Computed values

tetragonal In4GeTe4 (I-4, tetragonal) was studied in r2SCAN+rVV10, where its formation energy equals -0.4 eV atom⁻¹. Within HSE06+D3, monoclinic Sr19Ga2Sn19O40 (C2, monoclinic) is found to have a formation energy of -2.0 eV atom⁻¹. orthorhombic TaRh6In5 (Cmmm, orthorhombic) was studied in DFT (r2SCAN), where its formation energy equals -0.5 eV atom⁻¹. hexagonal Mg8ZnN6 (P63/mcm, hexagonal) was studied in DFT (r2SCAN), where its formation energy equals -0.8 eV atom⁻¹. Within DFT (r2SCAN), orthorhombic DyIn3O6 (Pcca, orthorhombic) is found to have a formation energy of -2.3 eV atom⁻¹. BiSb3S6 (P21/m) was studied in r2SCAN+rVV10, where its formation energy equals -0.3 eV atom⁻¹. TaVC (P3m1) was studied in DFT (r2SCAN), where its formation energy equals -0.6 eV atom⁻¹. tetragonal La2ThO3Te2 (P4/nmm, tetragonal) was studied in DFT (r2SCAN), where its formation energy equals -3.1 eV atom⁻¹. Fe2Au (P4/nmm) was studied in DFT (r2SCAN), where its formation energy equals 0.0 eV atom⁻¹. Within r2SCAN+rVV10, alpha-LiSiON is found to have a formation energy of -2.1 eV atom⁻¹. Within r2SCAN+rVV10, Sn4SbTe2 (R-3m) is found to have a formation energy of -0.1 eV atom⁻¹. Within DFT (r2SCAN), orthorhombic Ag3SbS3 (P212121, orthorhombic) is found to have a formation energy of -0.2 eV atom⁻¹. In the lab, Ag3SbS3 (R3c) shows a formation enthalpy of -141 kJ/mol (at 298 K, by electromotive force measurements). Within DFT (r2SCAN), Ca2NiAlO5 (Ima2) is found to have a formation energy of -2.7 eV atom⁻¹. CsBa14GdNi16O32 (Pm) was studied in r2SCAN+U, where its formation energy equals -2.0 eV atom⁻¹. tetragonal Ti3Pt4Sb4 (I-42m, tetragonal) was studied in r2SCAN+rVV10, where its formation energy equals -0.8 eV atom⁻¹. orthorhombic Rb3Mo10N15 (Amm2, orthorhombic) was studied in DFT (r2SCAN), where its formation energy equals -0.5 eV atom⁻¹.